ordered ZnS0.5Se0.5 (P-4m2) (+3% (001) biaxial strain, out-of-plane dimension fixed) was studied in PBE (remark: without LO-TO splitting), where its highest-frequency Γ mode without LO–TO splitting equals 246 cm⁻¹.
Within PBE, PtNiGeSi (Pm) (+0.75% uniaxial strain along [010]) is found to have a N(E) within ~0.2 eV of EF of 0.325 states/eV per atom, a strain-induced change in total energy of 0.170 meV/atom and a uniaxial stress (+ tensile, − compressive) of 0.670 GPa.
TlNaSn2I6 (P4/mmm) was studied in PBEsol, where its average volume per atom equals 45.4 Å^3/atom.
Within r2SCAN, N8PbSi5 (R-3m) (biaxial ε∥ = +3%, (0001) plane) is found to have a strain-induced change in total energy of 32.74 meV/atom and an avg. in-plane stress (+ = tension) of 17.64 GPa.
Within PBE, CaGe2Si2Zr (Imm2) is found to have a D_calc of 4.514 g/cm^3, an average nearest-neighbour interatomic distance of 2.597 Å, a cell parameter a of 3.784 Å, a b-axis length of 3.815 Å, a c-axis lattice parameter of 16.95 Å and an average distance from the Ca site to its 16 nearest neighbors of 3.403 Å.
Within vdW-DF, CdCu2HfO4 (P-3m1) is found to have a magnetic moment per atom of 0.04 μB/atom.
Within PBE, CdSeO3 (cadmium selenite) (Pnma) (biaxial ε∥ = +1.6%, (010) plane) is found to have an average volume per atom of 14.8 Å^3/atom. Experiment gives unstrained CdSeO3 (Pnma) a volume of 13.43 Å³/atom (298 K, diffraction).
Pb3S2Se (P-3m1) was studied in optB88-vdW, where its ΔHf equals -0.69 eV atom⁻¹.